RuNiSi2 (No. 4), -3% uniaxial strain along [001]
functional: PBEsol
a-axis length: 4.599 angstrom
b lattice parameter: 4.655 angstrom
length of lattice vector c: 4.423 angstrom
theoretical density: 7.574 g cm⁻³
average nearest-neighbor distance ⟨dNN⟩: 2.347 angstrom
minimum distance from Ru to its nearest neighbors: 2.376 angstrom

germanium diselenide (No. 43)
functional: PBE
a-axis length: 11.74 angstrom
b lattice parameter: 24.15 angstrom
length of lattice vector c: 8.577 angstrom
theoretical density: 3.778 g cm⁻³
average nearest-neighbor distance ⟨dNN⟩: 2.396 angstrom
minimum distance from Ge to its nearest neighbors: 2.395 angstrom
observed: GeSe2 (layered, α-GeS2 type, P21/c): density = 4.39 g/cm³

AlB5P6 (No. 189)
functional: PBE+D3(BJ)
a-axis length: 5.758 angstrom
length of lattice vector c: 6.806 angstrom
theoretical density: 2.268 g cm⁻³
average nearest-neighbor distance ⟨dNN⟩: 1.893 angstrom

Zr2N2ClBr (Pmm2)
functional: PBE+D3(BJ)
a-axis length: 3.566 angstrom
b lattice parameter: 4.116 angstrom
length of lattice vector c: 8.372 angstrom
theoretical density: 4.404 g cm⁻³
average nearest-neighbor distance ⟨dNN⟩: 2.321 angstrom
minimum distance from N to its nearest neighbors: 2.140 angstrom

zinc sulphate (No. 216)
functional: r2SCAN
a-axis length: 7.789 angstrom
theoretical density: 2.269 g cm⁻³
average nearest-neighbor distance ⟨dNN⟩: 1.539 angstrom
observed: ZnSO4 (orthorhombic, Pnma): density = 3.8 g/cm³ (298 K)

KFeSe2 (No. 15)
functional: PBEsol
a-axis length: 7.116 angstrom
b lattice parameter: 11.52 angstrom
length of lattice vector c: 5.422 angstrom
theoretical density: 4.097 g cm⁻³
average nearest-neighbor distance ⟨dNN⟩: 2.565 angstrom
angle between the a and c axes of the conventional cell: 112.7 degrees

Mo2Co (No. 225), at 4.5 GPa
functional: PBEsol
a-axis length: 5.628 angstrom
theoretical density: 9.348 g cm⁻³
average nearest-neighbor distance ⟨dNN⟩: 2.437 angstrom
minimum distance from Co to its nearest neighbors: 2.437 angstrom
longest Co bond length in the first coordination shell: 2.437 angstrom
volume strain εV: -1.886 %

alpha-silicon nitride, +1% biaxial strain in the (0001) plane
functional: PBEsol
a-axis length: 7.851 angstrom
length of lattice vector c: 5.603 angstrom
theoretical density: 3.115 g cm⁻³
average nearest-neighbor distance ⟨dNN⟩: 1.738 angstrom
minimum distance from N to its nearest neighbors: 1.731 angstrom
longest N bond length in the first coordination shell: 1.758 angstrom
observed: unstrained Si3N4 (hexagonal, P31c): a = 7.748, c = 5.618 Å (298 K, hexagonal form with the longer c axis); unstrained Si3N4 (α, P31c): density = 3.2 g/cm³ (300 K)

ordered Sn1.5Ge1.5As4 (No. 146), -3% uniaxial strain along [0001]
functional: PBE
a-axis length: 12.81 angstrom
length of lattice vector c: 7.618 angstrom
theoretical density: 5.396 g cm⁻³
average nearest-neighbor distance ⟨dNN⟩: 2.542 angstrom
minimum distance from Ge to its nearest neighbors: 2.484 angstrom
longest Ge bond length in the first coordination shell: 2.551 angstrom

Ti3Mo3C4Si2 (No. 156)
functional: PBEsol
a-axis length: 3.040 angstrom
length of lattice vector c: 17.52 angstrom
theoretical density: 6.347 g cm⁻³
average nearest-neighbor distance ⟨dNN⟩: 2.188 angstrom
minimum distance from Ti to its nearest neighbors: 2.079 angstrom
longest Ti bond length in the first coordination shell: 2.172 angstrom

PtTe2 (P-3m1)
functional: rev-vdW-DF2
a-axis length: 4.074 angstrom
length of lattice vector c: 5.236 angstrom
theoretical density: 9.935 g cm⁻³
average nearest-neighbor distance ⟨dNN⟩: 2.721 angstrom
observed: a = 4.026, c = 5.221 Å (Cd(OH)2 type, 293 K, X-ray powder diffraction), density = 9.8 g/cm³ (CdI2 type, single crystal, slightly Pt-deficient, trace S, hydrostatic weighing)

MgZnAsCl (No. 156), at 1.5 GPa
functional: r2SCAN
a-axis length: 4.627 angstrom
length of lattice vector c: 4.925 angstrom
theoretical density: 3.638 g cm⁻³
average nearest-neighbor distance ⟨dNN⟩: 2.462 angstrom
minimum distance from Zn to its nearest neighbors: 2.462 angstrom
longest Zn bond length in the first coordination shell: 2.462 angstrom

Hf2Nb3 (No. 69), +1.5% biaxial strain in the (100) plane
functional: PBE
a-axis length: 3.312 angstrom
b lattice parameter: 4.997 angstrom
length of lattice vector c: 23.92 angstrom
theoretical density: 10.66 g cm⁻³
average nearest-neighbor distance ⟨dNN⟩: 2.842 angstrom
minimum distance from Nb to its nearest neighbors: 2.705 angstrom

PrFe4Co2P6 (No. 63)
functional: PBE
a-axis length: 7.173 angstrom
b lattice parameter: 18.49 angstrom
length of lattice vector c: 5.010 angstrom

Sr2CuTl2O6 (No. 64)
functional: PBEsol
a-axis length: 5.276 angstrom
b lattice parameter: 22.51 angstrom
length of lattice vector c: 5.311 angstrom
theoretical density: 7.829 g cm⁻³
average nearest-neighbor distance ⟨dNN⟩: 2.103 angstrom
minimum distance from Tl to its nearest neighbors: 2.042 angstrom

Ni3MoF12 (No. 139)
functional: PBE+U
a-axis length: 7.887 angstrom
length of lattice vector c: 7.840 angstrom

Hf5ZrN6 (P2/m), -0.5% uniaxial strain along [010]
functional: r2SCAN
a-axis length: 5.557 angstrom
b lattice parameter: 3.178 angstrom
length of lattice vector c: 7.854 angstrom
theoretical density: 12.78 g cm⁻³
average nearest-neighbor distance ⟨dNN⟩: 2.241 angstrom
minimum distance from N to its nearest neighbors: 2.215 angstrom

Pd3AgCuIn (No. 187), at 2.5 GPa
functional: PBEsol
a-axis length: 4.401 angstrom
length of lattice vector c: 5.421 angstrom
theoretical density: 11.06 g cm⁻³
average nearest-neighbor distance ⟨dNN⟩: 2.582 angstrom
mean first-shell distance at the Pd site: 2.829 angstrom

high-temperature Na2Ti3Cl8
functional: PBE
a-axis length: 7.287 angstrom
length of lattice vector c: 20.20 angstrom
theoretical density: 2.537 g cm⁻³
average nearest-neighbor distance ⟨dNN⟩: 2.581 angstrom
observed: a = 7.433, c = 19.721 Å (diffraction)

PtNiGe2 (No. 26), -2.4% biaxial strain in the (001) plane
functional: PBE
a-axis length: 3.521 angstrom
b lattice parameter: 5.929 angstrom
length of lattice vector c: 5.754 angstrom
theoretical density: 11.03 g cm⁻³
average nearest-neighbor distance ⟨dNN⟩: 2.420 angstrom
minimum distance from Ni to its nearest neighbors: 2.397 angstrom

Li2Ba3Ni2Sn8 (No. 12)
functional: PBE
a-axis length: 17.86 angstrom
b lattice parameter: 6.873 angstrom
length of lattice vector c: 6.546 angstrom
angle between the a and c axes of the conventional cell: 98.00 degrees

Li2TaSbO6 (No. 83), at 3 GPa
functional: PBE
a-axis length: 5.374 angstrom
length of lattice vector c: 3.926 angstrom
theoretical density: 6.043 g cm⁻³
average nearest-neighbor distance ⟨dNN⟩: 2.053 angstrom
minimum distance from O to its nearest neighbors: 1.963 angstrom
longest O bond length in the first coordination shell: 1.983 angstrom

ordered Ga0.75Al0.25As0.25Sb0.75 (No. 160), -1.5% biaxial strain in the (0001) plane
functional: PBEsol
a-axis length: 4.187 angstrom
length of lattice vector c: 41.90 angstrom
theoretical density: 5.296 g cm⁻³
average nearest-neighbor distance ⟨dNN⟩: 2.554 angstrom
minimum distance from Ga to its nearest neighbors: 2.463 angstrom
longest Ga bond length in the first coordination shell: 2.633 angstrom

AuCuSn2 (No. 187), -0.8% biaxial strain in the (0001) plane
functional: PBE
a-axis length: 4.275 angstrom
length of lattice vector c: 10.78 angstrom
theoretical density: 9.692 g cm⁻³
average nearest-neighbor distance ⟨dNN⟩: 2.687 angstrom
minimum distance from Cu to its nearest neighbors: 2.494 angstrom
longest Cu bond length in the first coordination shell: 2.765 angstrom

ordered NaBr0.75Cl0.25 (No. 221)
functional: PBEsol
a-axis length: 5.862 angstrom
theoretical density: 3.027 g cm⁻³
average nearest-neighbor distance ⟨dNN⟩: 2.931 angstrom
minimum distance from Na to its nearest neighbors: 2.931 angstrom
longest Na bond length in the first coordination shell: 2.931 angstrom

TiTa3NbC5 (No. 160), -2% uniaxial strain along [0001]
functional: PBEsol
a-axis length: 3.142 angstrom
length of lattice vector c: 37.46 angstrom
theoretical density: 11.56 g cm⁻³
average nearest-neighbor distance ⟨dNN⟩: 2.195 angstrom
minimum distance from Nb to its nearest neighbors: 2.215 angstrom
longest Nb bond length in the first coordination shell: 2.223 angstrom

Fe2Pt3Ni3 (P4mm)
functional: PBEsol
a-axis length: 3.746 angstrom
length of lattice vector c: 7.170 angstrom
theoretical density: 14.41 g cm⁻³
average nearest-neighbor distance ⟨dNN⟩: 2.519 angstrom

In5AlN6 (No. 8), at 5 GPa
functional: PBEsol
a-axis length: 12.61 angstrom
b lattice parameter: 3.417 angstrom
length of lattice vector c: 8.129 angstrom
theoretical density: 6.721 g cm⁻³
average nearest-neighbor distance ⟨dNN⟩: 2.042 angstrom
minimum distance from N to its nearest neighbors: 1.879 angstrom

rhombohedral Ba2BiTaO6, -2% biaxial strain in the (0001) plane
functional: PBE
a-axis length: 6.031 angstrom
length of lattice vector c: 15.20 angstrom
theoretical density: 7.914 g cm⁻³
average nearest-neighbor distance ⟨dNN⟩: 2.181 angstrom
minimum distance from Ta to its nearest neighbors: 2.004 angstrom
longest Ta bond length in the first coordination shell: 2.004 angstrom

Be8FeSi4 (No. 12)
functional: PBE
a-axis length: 8.984 angstrom
b lattice parameter: 7.824 angstrom
length of lattice vector c: 4.284 angstrom
angle between the a and c axes of the conventional cell: 118.1 degrees

Ta2NbMoCo8 (No. 156), +0.8% uniaxial strain along [0001]
functional: PBE
a-axis length: 4.750 angstrom
length of lattice vector c: 7.778 angstrom
theoretical density: 11.17 g cm⁻³
average nearest-neighbor distance ⟨dNN⟩: 2.484 angstrom
minimum distance from Ta to its nearest neighbors: 2.733 angstrom
longest Ta bond length in the first coordination shell: 2.965 angstrom

W4Mo3 (No. 42), -1% uniaxial strain along [010]
functional: PBEsol
a-axis length: 3.152 angstrom
b lattice parameter: 4.404 angstrom
length of lattice vector c: 31.29 angstrom
theoretical density: 15.65 g cm⁻³
average nearest-neighbor distance ⟨dNN⟩: 2.708 angstrom
minimum distance from W to its nearest neighbors: 2.708 angstrom